Calculated properties

Calculations on K2Ge2Se5 in P2_1/m (applied [001]–[010] shear of +4.5%) with DFT-PBE yield a shear stress of 0.101 GPa.
With DFT-PBEsol, we obtain for β-Si3N4 in P6_3/m a V/N of 10.5 Å^3/atom. Experiment gives it a volume of 10.39 Å³/atom (200 K, diffraction).
With PET-MAD-S 1.6 (machine-learned potential), we obtain for Sr4CuCoN4 in C2/m ((001)-plane biaxial strain: +0.5%) an E_strain of 0.372 meV atom⁻¹ and an average in-plane normal stress (+ tensile, − compressive) of 0.652 GPa.
With PET-MAD-S 1.6 (machine-learned potential), we obtain for Pb2MgSe2Te in P-3m1 (under uniaxial strain of +1.6% in the [0001] direction) a V/N of 28.3 Å^3/atom.
Calculations on SiGe2N4 in P2_1/m with PET-MAD-S 1.6 (machine-learned potential) yield an E_f of -0.56 eV atom⁻¹.
With DFT (LDA), we obtain for Sr2ZrPbO6 in P4/mmm a volumetric mass density of 6.657 g/cm3, an average nearest-neighbor distance of 2.225 angstrom, a lattice constant a of 5.847 angstrom, a cell parameter along the c axis of 4.157 angstrom and an average of the 12 shortest interatomic distances from the Sr site of 2.929 angstrom.
With DFT-PBEsol, we obtain for TiSiC2 in R3m ((0001)-plane biaxial strain: -1%) a lowest Γ-point phonon frequency excluding acoustic modes (imaginary reported as negative) of 158.7 cm⁻¹, a ⟨ε∞⟩ of 13.42 and a directionally averaged long-wavelength refractive index of 3.663.
Calculations on cubic CsPbBr3 with PET-OMat-S (machine-learned potential) yield a V/N of 43.3 Å^3/atom. When it is measured, the volume is 40.45 Å³/atom (diffraction).
Calculations on Al2CS in P3m1 with PET-OMAD-S (machine-learned potential) yield a V/N of 15.4 Å^3/atom.
Calculations on CrTaN2 in P4/mmm (AFM, alternating (100) planes) with TPSS yield a magnetic moment per atom of 0.00 μB/atom.
With DFT-PBEsol, we obtain for hexagonal ZnTe in P6_3mc a bulk elastic modulus of 51 GPa. In experiments on ZnTe (F-43m), the bulk modulus is 52 GPa.
With DFT (r2SCAN), we obtain for GaIn6P7 in R3m ((0001)-plane biaxial strain: -1.6%) an average electron effective mass of 0.11 mₑ.
Calculations on Mg3ZnTe4 in P-43m with TPSS yield a directionally averaged hole effective mass (harmonic mean) of 0.374 mₑ.
Calculations on hexagonal ZnS with DFT (LDA) yield a lowest Γ-point phonon frequency excluding acoustic modes (imaginary reported as negative) of 69.79 cm⁻¹.
Calculations on NbVCo3Cu3 in P-4m2 with DFT-PBEsol yield a volumetric mass density of 9.040 g/cm3, an average nearest-neighbor distance of 2.517 angstrom, a lattice constant a of 3.583 angstrom, a cell parameter along the c axis of 7.315 angstrom and an average of the 12 shortest interatomic distances from the V site of 2.521 angstrom.
With DFT-PBE, we obtain for Ba2ZrTiO6 in P4/mmm ((001)-plane biaxial strain: -0.75%) a strain component in the direction normal to (001) of 0.487 %.